| Compound | Space group | System | Method | Remark | Result | lab value |
|---|---|---|---|---|---|---|
| tetragonal ThSbTe(100) slab | P4/nmm | film 8.8 angstroms in thickness | r²SCAN+SOC | doubtful: it includes the strain energy of another functional's geometry | surface energy σ 0.68 J/m^2 | - |
| trigonal Ga2TeSe | P3m1 | nanosheet, 3L | HSEsol | doubtful | valence band maximum below the vacuum level 5.85 eV | - |
| In3PAs2 | C2 | (100) surface, 6.3 Å film | DFT-LDA | - | average nearest-neighbour interatomic distance 2.546 angstrom; extent of the slab's atomic coordinates along the surface normal 4.799 angstrom; minimum interatomic distance 2.496 angstrom | - |
| L12 PtFe3(111) slab | - | film 6.4 angstroms in thickness | r²SCAN | - | work function 4.93 eV | - |
| GeSb2S4 | - | sheet | DFT-LDA | doubtful | electron affinity (EA) 6.09 eV | - |
| hexagonal MoTiSe4 | P-6m2 | neutral Mo-site vacancy, 24 atoms/cell | rSCAN | - | DOS within ~0.4 eV of EF 0.533 states/eV per atom | - |
| anatase titania | - | - | GGA-PBE | - | volume per atom 11.7 Å3/atom | volume = 12.01 Å³/atom (diffraction) |
| rhombohedral Al4CuPt3 | R3 | neutral Cu-site vacancy, 32 atoms/cell | GGA-PBE | doubtful | DOS within ~0.4 eV of EF 0.186 states/eV per atom | - |
| orthorhombic SnInAg(010) slab | Amm2 | film 3.5 angstroms in thickness | r²SCAN | - | DOS within ~0.2 eV of EF 0.590 states/eV per atom | - |
| orthorhombic SnNiRuSi | Pmn21 | - | SevenNet-l3i5 (machine-learned potential) | - | volume per atom 15.8 Å3/atom | - |
| rock-salt InN | Fm-3m | (001) surface, 9.4 Å film | GGA-PBE | - | surface energy σ 0.74 J/m^2 | - |
| Ni2TlS2 | I4/mmm | (101) surface, 10.7 Å film | r²SCAN+rVV10 | doubtful: it includes the strain energy of another functional's geometry | surface energy σ 0.62 J/m^2 | - |
| skutterudite cobalt triantimonide | - | neutral antisite Co on the Sb sublattice, 32 atoms/cell | r²SCAN | - | displacement d_max of the most displaced host atom 0.275 angstrom | - |
| Sb2SeTe2 | C2/m | - | PBE+D3 | - | theoretical HOMO-LUMO gap 0.182 eV | - |
| tetragonal NbO2 (niobium dioxide) | I41/a | Sb dopant on a Nb site, 1 of 8 replaced | GGA-PBE | doubtful: it includes the strain energy of another functional's geometry | substitution energy 4.68 eV | - |
| Sb2Se3 | Pnma | sheet, 2 layers | HSE03 | - | electron affinity (EA) 4.19 eV | Sb2Se3 (Pnma): electron affinity = 4.15 eV |
| rhombohedral PbSnO3 (lead metastannate) | R3c | - | PBE+D3 | - | E_form -1.48 eV/atom | - |
| GeSb2Te4 | R3m | sheet, 1 layer | DFT-LDA | - | E_form -0.06 eV/atom | - |
| beta-tin silicon | - | - | rSCAN | - | volume per atom 15.2 Å3/atom | Si (Fd-3m): volume = 20.02 Å³/atom (298 K, diffraction) |
| Bi5SbTe8Se | - | nanosheet | GGA-PBEsol | - | E_form -0.18 eV/atom | - |
| InZr2C MAX phase | - | - | DFT-LDA | - | DOS within ~0.4 eV of EF 0.333 states/eV per atom | - |
| monoclinic Al2PtCo | P21 | - | MACE-MPA-0 (machine-learned potential) | - | volume per atom 13.5 Å3/atom | - |
| trigonal Ga2InPSb2 | P3m1 | Sn dopant on a Sb site (next to 3 Ga and 1 In), 1 of 8 replaced | GGA-PBE | - | cell length a 4.299 angstrom; length of lattice vector c 10.80 angstrom; mean dopant–neighbour distance over the 4 closest atoms 2.666 angstrom; per-atom volume change ΔV/V0 -0.481 % | - |
| rhombohedral GaTlSeTe | R3m | nanosheet, 2L | rev-vdW-DF2 | - | theoretical minimum direct band gap 0.577 eV | - |